Task: estimate the r²SCAN result for Ag2Pt3 in R-3m.
Answer: volume 16 Å³/atom

Task: estimate the r2SCAN+rVV10 result for Sr2Sb in P4/nmm.
Answer: volume 37 Å³/atom
In the lab, Sr2Sb (I4/mmm) shows a volume of 36.29 Å³/atom (diffraction).

Task: estimate the r²SCAN result for Hf6MgRh5 in Immm.
Answer: volume 18 Å³/atom

Q: What does r²SCAN give for Ba2SrGe12O27 in C2?
A: The volume is 13 Å³/atom.

Task: estimate the r2SCAN+U result for LuMn3O12Ra4 in R-3m.
Answer: volume 14 Å³/atom

Q: What does r²SCAN give for Mg9YZn3 in C2/m?
A: The volume is 21 Å³/atom.

Q: What does r2SCAN+rVV10 give for As2Te4Zr5 in R-3m?
A: The volume is 24 Å³/atom.

Q: What does r²SCAN give for Mg12Sn7Sr2 in P-3?
A: The volume is 26 Å³/atom.

Task: estimate the r²SCAN result for B6Gd2Ru in Pbam.
Answer: volume 11 Å³/atom

Q: What does r2SCAN+rVV10 give for Ba3Bi3Ga in Cmce?
A: The volume is 40 Å³/atom.

Task: estimate the r²SCAN result for FeHfMnNb in P4mm.
Answer: volume 15 Å³/atom

Q: What does r2SCAN+U+rVV10 give for Cl5GaMn in C2/c?
A: The volume is 26 Å³/atom.

Q: What does r2SCAN+U give for MgO7P2V in C2?
A: The volume is 11 Å³/atom.

Task: estimate the r2SCAN+rVV10 result for C16H24N2NiO10S2 in P-1.
Answer: volume 9 Å³/atom

Q: What does r²SCAN give for Sc2Ir3Al9 in C2/c?
A: The volume is 16 Å³/atom.

Q: What does r²SCAN give for GaO5RhSr2 in Cmc21?
A: The volume is 13 Å³/atom.

Task: estimate the r2SCAN+rVV10 result for I5IrTe8 in P-1.
Answer: volume 36 Å³/atom

Task: estimate the r²SCAN result for NdMoBO6 in P21/c.
Answer: volume 12 Å³/atom
In experiments on it, the volume is 12.36 Å³/atom (292 K, diffraction).

Q: What does r²SCAN give for Y2IrCuC in P4/mmm?
A: The volume is 19 Å³/atom.

Q: What does r2SCAN+rVV10 give for AsAu2BaSb in P21/m?
A: The volume is 24 Å³/atom.

Q: What does r²SCAN give for Y4PtZn2Al in R-3m?
A: The volume is 22 Å³/atom.

Task: estimate the r2SCAN+rVV10 result for AgSeCl in C2/m.
Answer: volume 23 Å³/atom

Task: estimate the r²SCAN result for Ni2Pt4Cu3 in C2/m.
Answer: volume 13 Å³/atom

Task: estimate the r²SCAN result for ScZrRuPd in F-43m.
Answer: volume 17 Å³/atom